First-principles data

crystal; symmetry; system; observed; method; remark; result
orthorhombic carbon tetraiodide; Cmc2₁, no. 36; -; -; rev-vdW-DF2; -; mean electron mass 1.21 m_e
CoCu3Sn4; P4/mmm; -; -; PBEsol+DMFT; -; "largest lasting moment of a d shell in the paramagnet 0.280 μB; largest instantaneous moment of a d shell 1.342 μB; mass enhancement of the quasiparticles 1.247"
tetragonal ZnCo₂Sc₃; P4/mmm, no. 123; spins ferromagnetic; -; AM05; -; "density of states within about 0.4 eV of the Fermi level 0.631 states/eV per atom; spin polarisation near the Fermi level 3.28 %; largest spin moment on one atom 0.257 μB"
monoclinic In₆AuNiCoPd; Pm, no. 6; +3% biaxial strain in the (001) plane, other dimensions held; -; DFT (PBEsol); -; "density of states within about 0.2 eV of the Fermi level 0.376 states/eV per atom; mean in-plane stress, positive in tension 6.177 GPa"
tetragonal Ga₂HgPtBa; I4̄m2, no. 119; -; -; PET-OMat-S (machine-learned potential); -; "elastic constant C44 3.29 GPa; Poisson's ratio (Hill average) 0.427; longitudinal speed of sound in a polycrystal 2.512 km/s; transverse speed of sound in a polycrystal 0.894 km/s; elastic Debye temperature 104.9 K"
MgAlInSnO6; R3; -; -; DFT (PBEsol); -; volume 11.0 Å³/atom
monoclinic ScYN₂; C2, no. 5; +1% biaxial strain in the (010) plane; -; r2SCAN meta-GGA; -; "energy relative to the unstrained cell 3.192 meV/atom; mean in-plane stress, positive in tension 4.096 GPa"
C12H16Cl4N2O6Pt; P-1; at 8 GPa; C12H16Cl4N2O6Pt (P-1) at ambient pressure: volume 11.36 Å³/atom (173 K, diffraction); PET-MAD-S 1.6+D3(BJ) (machine-learned potential); -; volume 8.5 Å³/atom
trigonal Zn₂Pb₂SeTe₃; P3m1, no. 156; -; -; SevenNet-0+D3(BJ) (machine-learned potential); -; energy of formation -0.34 eV/atom
tetragonal NiCo₂Fe₅; I4/mmm, no. 139; -1% biaxial strain in the (001) plane; -; EAM (force field); -; volume 11.4 Å³/atom
hexagonal Al₃NiRu₂U₃; P6̄2m, no. 189; -; -; DFT (PBEsol); -; energy of formation -0.26 eV/atom
monoclinic SrCF; C2/m, no. 12; -; -; WC; -; mean electron mass 0.82 m_e
PbCdSe2; P3m1; at 2 GPa; -; DFT (PBEsol); -; volume 31.1 Å³/atom
triclinic C₈H₅FN₄; P1̄, no. 2; at 3 GPa; -; DD-RSH-CAM; -; calculated band gap 4.59 eV
monoclinic CoY₃Te; P2₁/m, no. 11; +3% shear strain between [010] and [100]; -; r2SCAN meta-GGA; -; "density of states within about 0.2 eV of the Fermi level 0.638 states/eV per atom; energy relative to the unstrained cell 2.659 meV/atom; shear stress 1.080 GPa"
hexagonal titanium monocarbide; P6₃/mmc, no. 194; at 6 GPa; -; PBEsol+DMFT; -; calculated band gap 0.00 eV
C6Br6; P21/c; -; -; r²SCAN+D3(BJ); -; energy of formation 0.04 eV/atom
orthorhombic strontium peroxide; Pnma, no. 62; +1.6% biaxial strain in the (001) plane; -; TPSSh; -; "reflectance at 589 nm 6.553 %; refractive index at 589 nm 1.688; extinction coefficient at 589 nm 0.000; refractive index at 193 nm 1.866; extinction coefficient at 193 nm 0.131"
triclinic C₁₄H₁₂N₂O₄; P1̄, no. 2; -0.8% biaxial strain in the (001) plane; unstrained C14H12N2O4 (P-1): volume 9.71 Å³/atom (173 K, diffraction); HSE06+D3; -; volume 9.4 Å³/atom
triclinic SnIn₂MgAs₄; P1, no. 1; -; -; SCAN; doubtful: it includes the strain energy of another functional's geometry; energy relative to the I-42m order 6.824 meV/atom
monoclinic AlHg₂CuSe₄; Cm, no. 8; +1% uniaxial strain along [001]; -; WC; doubtful: the gap is so narrow that the bands may be crossed or inverted; calculated smallest direct gap 0.118 eV
K4Na2SbBi; P-6m2; -; -; DFT (PBEsol); -; lowest optical phonon at the zone centre (negative if imaginary) 36.57 cm⁻¹
BeZnSe2; Cm; -; -; DFT (PBEsol); doubtful: it relaxed to a cell whose proportions differ from the given one's by over 8%; energy relative to the Cm order 22.54 meV/atom
HfTi3Sn2; P3m1; -; -; DFT (PBEsol); -; calculated band gap 0.00 eV